| formula | symmetry | system | functional | remark | result | lab value |
|---|---|---|---|---|---|---|
| Zr3Pt2LiZn3 | P-62m, no. 189 | - | r2SCAN meta-GGA | - | E_form -0.67 eV/atom | - |
| Mo2AlRh | I4/mmm, no. 139 | - | HSE06 hybrid DFT | - | frequency of the lowest Γ-point optical mode (negative values denote imaginary frequencies) 152.0 cm^-1 | - |
| Sn3C2Si3 | P3m1 | - | PET-OMat-S (machine-learned potential) | without LO-TO splitting | top zone-centre optical mode 787 cm^-1 | - |
| BiNbO4 (bismuth niobate) | P2/c, no. 13 | constrained to the InNbO4 lattice | GW (G₀W₀@HSE06) | - | theoretical Eg^dir 3.467 eV | unstrained BiNbO4 (P-1): band gap 3.36 eV (powder, diffuse reflectance) |
| ordered AuAlS0.5Se1.5 | C2, no. 5 | - | DFT (PBEsol) | - | frequency of the lowest Γ-point optical mode (negative values denote imaginary frequencies) 35.14 cm^-1; ⟨ε∞⟩ 8.632; n_avg (long-wavelength limit, mean over directions) 2.938 | - |
| ordered K2Se0.5Te0.5 | R-3m, no. 166 | - | DFT (PBEsol) | - | E_form -1.03 eV/atom | - |
| wurtzite beryllium selenide | - | (11-20)-plane biaxial strain: +3% | WC | - | volume per atom 17.8 Å3/atom | - |
| bixbyite In2O3 | Ia-3 | +2.4% biaxial strain in the (001) plane, other dimensions held | HSE06 hybrid DFT | - | theoretical Eg^dir 2.302 eV | unstrained In2O3 (cubic, Ia-3): band gap 2.8 eV |
| hexagonal WSi2 | P6222 | - | PET-OMAD-S (machine-learned potential) | - | bulk elastic modulus 215 GPa | WSi2 (I4/mmm): bulk modulus 222 GPa |
| ordered MgSe0.5Te0.5 | P3m1, no. 156 | under 1.5 GPa | r2SCAN meta-GGA | - | a-axis length 4.344 Å; c 7.057 Å; ρ 3.675 g/cm³; mean distance to the closest neighbouring atom 2.603 Å; shortest Se–X distance (X in the first shell) 2.547 Å; longest Se–neighbour distance in the first coordination sphere 2.601 Å | - |
| Ba2Bi2O2S3 | C2/m, no. 12 | - | DD-r2SCANH | - | theoretical Eg 2.60 eV | - |
| TiTaNi | Fmmm, no. 69 | - | EAM (force field) | - | bulk elastic modulus 148 GPa | - |